Calculated properties

1. FeCo2Pt4Ni in P2/m, -0.5% biaxial strain in the (100) plane: N12 net spin moment 1.0 μ_B/atom
2. B19 TiAu in Pmma: MACE-MPA-0 (machine-learned potential) volume 17 Å³ per atom; vs observed: TiAu (Pm-3m): volume 17.23 Å³/atom (diffraction)
3. ScAgZrSe4 in Imma: r2SCAN electron effective mass m* 0.27 m0
4. Co₂Cu₄Al in C2/m, -3% (001) biaxial strain, out-of-plane dimension fixed: PBEsol (remark: doubtful) E_strain 23.55 meV per atom
5. V₃CrN₄ in R3̄m: LDA (remark: doubtful) DOS within ~0.2 eV of E_F 0.814 states/eV per atom, largest on-site spin moment 1.571 μ_B
6. C₁₆H₁₂N₈S₂ in P1̄: SOGGA (remark: doubtful) electron effective mass m* 5.80 m0
7. Hf₄NbN₄ in I4/m, under an applied pressure of 20 GPa: LDA DOS within ~0.2 eV of E_F 0.319 states/eV per atom
8. Ga₄Al₃In₃P₄Sb₆ in Cm: HSE06 volume 27 Å³ per atom
9. Co₅Pd₂Ni in R3m: r2SCAN volume 12 Å³ per atom
10. InAu₂Sb in Pm: WC DOS within ~0.4 eV of E_F 0.399 states/eV per atom
11. ZrHfN₂ in P3m1: PET-OMat-S (machine-learned potential) bulk modulus B 243 GPa
12. In₇GaSe₄S₄ in P3m1, under an applied pressure of 1 GPa: rev-vdW-DF2 volume 27 Å³ per atom
13. Mo₁₆AgAu in C2/m, -1.6% strain applied along the [100] axis: EAM (force field) E_strain 3.620 meV per atom, applied uniaxial stress (σ > 0 for tension) -4.554 GPa
14. MgZnS₂ in P4̄m2, +1.5% (001) biaxial strain, out-of-plane dimension fixed: DD-r²SCANH computed E_g (direct) 4.379 eV
15. La3RuSi in Pm-3m: PBEsol (remark: without LO-TO splitting) highest phonon wavenumber at q = 0 (without LO–TO splitting) 145 1/cm
16. InAl₂B₂As₅ in R3m: PBEsol volume 20 Å³ per atom
17. In₂Ga₄Te₃S₃ in Cm, shear strain of +6.75% between the [010] and [001] directions: rev-vdW-DF2 E_strain 3.683 meV per atom, shear stress σ_s 0.639 GPa
18. Li2BaSiO4 in I-42m, +1% biaxial strain in the (100) plane: HSE06 (remark: doubtful) m_h* (harmonic average over directions) 1.202 m0
19. Cu4Hg2SnGeTe8 in Amm2: r2SCAN (remark: doubtful: it includes the strain energy of another functional's geometry) formation energy per atom -0.2 eV per atom
20. W4GaGeC2 in P-6m2: PBEsol volume 13 Å³ per atom
21. Cu₂SiSe₂S in Cmc2₁: r²SCAN+rVV10 electron effective mass m* 0.18 m0
22. SrPdIn₃Ga in Cm, -1% strain applied along the [010] axis: r2SCAN lattice parameter a 16.96 Å, b-axis lattice constant 4.499 Å, cell parameter along the c axis 7.348 Å, ρ 7.207 g/cm³, average nearest-neighbor distance ⟨d_NN⟩ 2.819 Å, minimum first-shell distance around Pd 2.533 Å
23. Al₄PAs₃ in Amm2: MACE-MPA-0 (machine-learned potential) volume 23 Å³ per atom
24. MgNi2B2 in I4/mmm: PBEsol lowest optical phonon frequency at Γ (imaginary shown as negative) 219.7 1/cm
25. chalcopyrite silver indium ditelluride, under an applied pressure of 2 GPa: HSE06 computed E_g (direct) 1.091 eV; vs observed: AgInTe2 (I-42d) at ambient pressure: smallest direct gap 1.12 eV (300 K, absorption)
26. C₃₀H₃₆Br₂N₂O₄ in P1̄: rVV10 formation energy per atom -0.3 eV per atom
27. SrNi2In2 in C2/m: PBEsol (remark: without LO-TO splitting) highest phonon wavenumber at q = 0 (without LO–TO splitting) 232 1/cm
28. Cs₂TiF₂Br₄ in C2/m: vdW-DF-cx electron effective mass m* 2.05 m0
29. AgCu₃ in C2/m, +2.4% (001) biaxial strain, out-of-plane dimension fixed: SCAN computed E_g 0.0 eV
30. NiRuGe₂ in P2₁/m: PBEsol (remark: without LO-TO splitting) highest phonon wavenumber at q = 0 (without LO–TO splitting) 281 1/cm
31. Ta₆NiAl in Pm3̄: PBEsol volume 17 Å³ per atom
32. GaAlN2 in Pca21: GLLB-SC electron effective mass m* 0.27 m0